{"compound": "monoclinic zirconium(IV) oxide", "space_group": "P21/c", "method": "SevenNet-l3i5+D3(BJ) (machine-learned potential)", "average volume per atom [Å^3/atom]": 12.0, "experiment": "volume 11.88 Å³/atom (diffraction)"}
{"compound": "ordered Mg0.5Zn0.5O", "space_group": "R3m", "system": "(11-20) surface, 6.5-Å-thick slab", "method": "DFT (r2SCAN)", "EA [eV]": 3.37}
{"compound": "ordered Sn0.375Si0.625", "space_group": "Cm", "method": "DFT (PBE)", "average volume per atom [Å^3/atom]": 25.7}
{"compound": "zinc monoxide", "system": "(10-10) surface, 11.2-Å-thick slab", "method": "PBE+D3+U", "EA [eV]": 4.64, "experiment": "electron affinity 4.6 eV (single crystal, (10-10) face, sputtered and annealed, extrapolated to time zero after annealing, ARUPS)"}
{"compound": "tetragonal barium metatitanate", "space_group": "P4mm", "system": "V(Ba)^{×}, 30-atom cell, μi = μi(pure element)", "method": "MACE-MPA-0 (machine-learned potential)", "energy of formation [eV]": 8.23}
{"compound": "orthorhombic TaNi3", "method": "DFT (PBEsol)", "DOS within ~0.2 eV of EF [states/eV per atom]": 0.640}
{"compound": "B3PN2", "system": "2D sheet", "method": "HSE06@PBE", "EA [eV]": 2.10}
{"compound": "PtNiAl2", "space_group": "Pmn21", "system": "(100) surface, 8.2-Å-thick slab", "method": "DFT (LDA)", "DOS within ~0.2 eV of EF [states/eV per atom]": 0.417}
{"compound": "ordered SrCaSi0.5Ge0.5", "space_group": "Pmn21", "system": "(100) surface, 9.8-Å-thick slab", "method": "DFT (PBE)", "EA [eV]": 2.57}
{"compound": "ordered Cd0.25Hg0.75Te", "space_group": "Pmm2", "system": "Te(i)^{×}, 32-atom cell, μi = μi(pure element)", "method": "DFT (PBEsol)", "remark": "doubtful", "energy of formation [eV]": 1.31}
{"compound": "GeSc2SeTe3", "space_group": "Imm2", "system": "(010) surface, 8.8-Å-thick slab", "method": "DFT (PBEsol)", "computed bandgap [eV]": 0.46}
{"compound": "CoCuAl", "space_group": "F-43m", "method": "EAM (force field)", "average volume per atom [Å^3/atom]": 15.3}
{"compound": "bct C", "space_group": "I4/mmm", "system": "neutral F interstitial, 32-atom cell", "method": "DFT (r2SCAN)", "remark": "doubtful", "net spin magnetisation per cell [μ_B]": 0.907}
{"compound": "rock-salt CaTe", "space_group": "Fm-3m", "system": "neutral Cu interstitial, 32-atom cell, Te-rich", "method": "PW91", "energy of formation [eV]": 2.05}
{"compound": "ordered W0.75Mo0.25", "space_group": "R-3m", "method": "DFT (PBE)", "unit cell dimension a [Å]": 8.985, "c-axis length [Å]": 2.760, "ρ [g/cc]": 16.72, "nearest-neighbor distance averaged over all atoms [Å]": 2.752, "closest atom–atom distance [Å]": 2.752}
{"compound": "LaSO", "space_group": "Cmce", "system": "(110) surface, 5.4-Å-thick slab", "method": "HSE06@PBE", "computed direct band gap [eV]": 3.273}
{"compound": "Ga4Al2As5Sb", "space_group": "Pm", "system": "Te substituting for Sb, 1 in 4", "method": "DFT (r2SCAN)", "remark": "doubtful", "substitution energy [eV]": 0.03}
{"compound": "IrCo3Ni2", "space_group": "P-3m1", "system": "(10-10) surface, 4.4-Å-thick slab", "method": "DFT (PBEsol)", "total magnetic moment per atom [μB per atom]": 1.17}
{"compound": "InGaS2", "space_group": "P63mc", "system": "Zn substituting for In, 1 in 8", "method": "PBE+D3(BJ)", "unit cell dimension a [Å]": 3.726, "c-axis length [Å]": 15.54, "mean dopant-site bond length (CN = 4) [Å]": 2.368, "relative change in volume per atom [%]": -1.779}
{"compound": "lanthanum yttriate", "space_group": "P3m1", "system": "(11-20) surface, 7.6-Å-thick slab", "method": "DFT (PBE)", "E_vac − E_VBM [eV]": 4.11}
{"compound": "ordered Na0.5Li0.5Ta0.5Nb0.5O3", "space_group": "C2", "method": "DFT (PBE)", "harmonic mean of the directional hole effective masses [m₀]": 2.005}
{"compound": "Nb2MoReS8", "space_group": "Pmm2", "method": "DFT (LDA)", "remark": "doubtful", "DOS within ~0.4 eV of EF [states/eV per atom]": 0.243}
{"compound": "WAs", "space_group": "I41md", "method": "AM05", "computed bandgap [eV]": 0.00}
{"compound": "hafnium(IV) oxide", "space_group": "P-3m1", "system": "2D sheet, 1-layer slab", "method": "PBE+D3(BJ)", "computed bandgap [eV]": 4.91, "experiment": "bulk HfO2 (amorphous): band gap 5.7 eV (electron energy loss spectroscopy)"}